Computed values

A chromium-for-indium substitution in CuAu-type CuInS2 (1 out of 8) was studied in r²SCAN, where its lattice constant a equals 3.893 Å, its lattice constant c equals 5.507 Å, its mean distance from the doped site to its 4 nearest neighbours equals 2.340 Å and its change in volume per atom equals -1.661 %. Within r²SCAN+rVV10, a neutral silicon vacancy (site 4 of 8) in Ni1 Si8 Ti4 Zr3 (Pm) (32-atom supercell, elemental reference states) is found to have a formation energy of 2.7 eV. Within WC, the (11-20) surface of Mg2Zn3Se4Te (R3m) (4.1 Å film) (remark: doubtful: it includes the strain energy of another functional's geometry) is found to have a surface energy of 0.4 J/m2. Within PET-OMat-S (machine-learned potential), the (1 0 0) surface of Ba1 Ca3 Pd1 (I4mm) (film thickness 8.6 Å) is found to have a surface energy of 0.4 J/m2. Within PBEsol, a thin film exposing the (11-20) face of Al2 La2 Se1 (roughly 9 angstroms thick, using the ordered phase's crystallographic axes, outermost lanthanum atoms replaced by lutetium) is found to have a work function of 4.0 eV. A manganese-for-copper substitution in stannite-type Cu2CdSnTe4 (25% Mn-doped) was studied in HSE06 (remark: doubtful: the moment doesn't fit the electron count, so bands are partly filled on this k-mesh), where its computed widest gap near the Fermi level equals 0.444 eV, its computed gap between filled and empty levels equals 0.000 eV, its net spin moment of the cell equals 4.75 μB and its largest spin moment on one atom equals 4.439 μB. Within HSE06, the (110) surface of MgVO3 (Cmcm) (9.3 Å film) is found to have a computed band gap of 3.6 eV. Within r²SCAN, the (1 0 0) surface of Ga1 Rh2 V1 (I4/mmm) (film thickness 7.8 Å) is found to have a work function of 4.4 eV. The (0 1 0) surface of Al2 In3 N1 P4 (Cm) (film thickness 7.8 Å) was studied in r²SCAN, where its ionization potential equals 5.7 eV. S8 V5 (C2/m) was studied in r²SCAN, where its largest spin moment on one atom equals 1.929 μB. Measurements on it find an ordered moment of 1.5 μB (for V, neutron diffraction). Within HISS+SOC, the (11-20) surface of La2 O6 Pt1 Zn1 (R-3) (film thickness 5.7 Å) is found to have a computed smallest direct gap of 2.839 eV. Within PBEsol+DMFT, the (0 1 0) surface of Al2 Cu1 Pt1 Ru2 (Cmmm) (film thickness 12.6 Å) is found to have a largest lasting moment of a d shell in the paramagnet of 0.332 μB, a largest instantaneous moment of a d shell of 1.522 μB and a mass enhancement of the quasiparticles of 1.285. Within r²SCAN, a neutral native lithium interstitial in Li3 Ni2 O6 Sb1 (C2/m) (calculated in a cell of 36 atoms) is found to have a largest shift of a host atom of 1.725 Å. Within r²SCAN, a neutral palladium vacancy (next to 8 Pd and 4 Zr) in La1 Pd6 Zr1 (P4/mmm) (calculated in a cell of 32 atoms) is found to have a mean outward shift of the defect site's first shell of neighbours of -0.041 Å and a largest shift of a host atom of 0.060 Å. Within r²SCAN, Mn2 Nb3 Ru6 Ta1 (I4mm) is found to have a formation energy of -0.4 eV/atom. A tin-for-aluminum substitution (13-fold site) in Al2 Ir1 (P31m) (1 out of 36) was studied in rev-vdW-DF2, where its density of states within about 0.4 eV of the Fermi level equals 0.239 states/eV per atom.